At the vdW-DF-cx level, Li2Pd3B (space group P4332) shows a formation energy per atom of -0.42 eV/atom.
Measurements on MgS (Fm-3m) find a = 5.2 Å (298 K, X-ray powder diffraction). At the BLYP level, rock-salt magnesium sulfide shows a unit cell dimension a of 5.290 Å.